First-principles data

Within LAK, InGa3PAs2Sb [P1] (remark: doubtful: it includes the strain energy of another functional's geometry) is found to have an E$_{f}$ of -0.39 eV/atom.

Ta2MoS2Se4 [P3m1] was studied in vdW-DF-cx, where its DOS near E$_{F}$ (about ±0.2 eV) equals 0.550 states/eV per atom.

Within DFT-PBEsol, InGa$_{3}$AsP$_{3}$ [Amm2, no. 38] is found to have a transverse elastic wave velocity in the polycrystal of 3.049 km/s and a θ$_{D}$^el of 359.9 K.

Mg3MoO6 [R3] was studied in DFT-PBEsol, where its volume per atom equals 10.5 Å³ per atom.

Zr$_{4}$BN$_{3}$ [Pm$\bar{3}$m, no. 221] (at 2 GPa) was studied in DFT-PBEsol, where its volume per atom equals 12.2 Å³ per atom.

Al$_{2}$SbP [I$\bar{4}$2d, no. 122] (at 0.5 GPa) was studied in DFT-HSE06, where its lattice constant a equals 9.971 Å, its unit cell dimension c equals 8.234 Å, its crystal density equals 3.354 g cm⁻³, its mean NN distance equals 2.446 Å, its shortest Al–neighbor distance in the first coordination shell equals 2.393 Å and its maximum distance from Al to its first-shell neighbors equals 2.619 Å.

HfZr$_{5}$C$_{3}$N$_{3}$ [Cm, no. 8] (-1.2% biaxial strain in the (001) plane) was studied in DFT-PBEsol, where its volume per atom equals 12.0 Å³ per atom.

Co$_{4}$Pt$_{5}$Cu [P4/mmm, no. 123] (+2% biaxial strain in the (001) plane) was studied in DFT (LDA), where its net magnetic moment μ equals 0.92 μ_B/atom.

Experimentally, unstrained Mg2Si (Fm-3m) has a volume of 21.34 Å³/atom (diffraction). Within PBEsol+D3(BJ), Mg2Si [Fm-3m] (+0.8% uniaxial strain along [111]) is found to have a volume per atom of 20.8 Å³ per atom.

LuHBrI [P-3m1] (P-3m1 order with 15% unlike pairs) was studied in vdW-DF (remark: doubtful: it includes the strain energy of another functional's geometry), where its E$_{f}$ equals -1.53 eV/atom.

MgHfNi$_{4}$ [F$\bar{4}$3m, no. 216] (-3.6% biaxial strain in the (001) plane, other dimensions held) was studied in DFT-PBEsol, where its DOS near E$_{F}$ (about ±0.2 eV) equals 0.619 states/eV per atom, its strain energy E$_{s}$ equals 46.62 meV atom⁻¹ and its average in-plane stress (tensile positive) equals -17.13 GPa.

Within DFT-PBEsol, Y$_{5}$OSe$_{4}$ [I4/m, no. 87] is found to have an E$_{f}$ of -1.96 eV/atom.

SrVFeP$_{2}$ [I$\bar{4}$m2, no. 119] was studied in PET-OMat-S (machine-learned potential), where its arithmetic mean of the Voigt and Reuss shear moduli equals 40.21 GPa, its Hill-averaged Young's modulus equals 101.8 GPa, its C$_{11}$ equals 117.8 GPa, its C$_{12}$ equals 58.16 GPa, its C$_{13}$ equals 48.94 GPa and its C$_{33}$ equals 105.8 GPa.

Bi2TaPO8 [P2/c] was studied in DFT-r2SCAN, where its E$_{f}$ equals -2.19 eV/atom.

Within vdW-DF-cx, SrTiH$_{4}$ [R$\bar{3}$m, no. 166] is found to have a volume per atom of 10.5 Å³ per atom.

Within PET-OMat-S (machine-learned potential), GeBi$_{2}$S$_{2}$Te$_{2}$ [Pmm2, no. 25] is found to have a volume per atom of 32.3 Å³ per atom.

C$_{6}$H$_{6}$BFO$_{2}$ [P2$_{1}$/c, no. 14] (+2% biaxial strain in the (010) plane) was studied in GW (G₀W₀@PBE), where its calculated energy band gap equals 6.42 eV.

Within r²SCAN+D3(BJ), PdO2F5 [P1] (+2.4% uniaxial strain along [001]) is found to have a DOS near E$_{F}$ (about ±0.2 eV) of 0.706 states/eV per atom, a strain energy E$_{s}$ of 0.622 meV atom⁻¹ and a uniaxial normal stress (compression negative) of 0.708 GPa.

Within TASK, half-Heusler TiPtGe [F-43m] (-1.2% biaxial strain in the (110) plane) is found to have a hole effective mass m$_{h}$* harmonically averaged over directions of 0.610 m₀.

Within DFT-PBEsol, VO2 [P21/c] is found to have a DOS near E$_{F}$ (about ±0.4 eV) of 0.428 states/eV per atom, a spin polarisation of the electronic states near the Fermi level of 84.11 % and a largest atomic spin magnetic moment of 1.030 μB.

Ge$_{2}$Si$_{9}$C$_{5}$ [R3m, no. 160] was studied in PET-OMAD-S (machine-learned potential), where its C$_{11}$ equals 32.49 GPa, its C$_{12}$ equals 168.9 GPa, its C$_{13}$ equals 96.30 GPa, its C$_{33}$ equals 286.8 GPa and its C$_{44}$ equals 46.85 GPa.

Ba2IrAu [R3m] (+1.2% biaxial strain in the (0001) plane) was studied in SevenNet-l3i5 (machine-learned potential), where its strain energy E$_{s}$ equals 3.920 meV atom⁻¹ and its average in-plane stress (tensile positive) equals 1.310 GPa.

NaRuO$_{3}$ [R$\bar{3}$c, no. 167] was studied in DFT-PBEsol (remark: not the ground state; doubtful), where its net magnetic moment μ equals 0.15 μ_B/atom.

BaHOBr [P63mc] (on the lattice of SrHOBr) was studied in DFT-PBEsol, where its bulk modulus equals 57 GPa.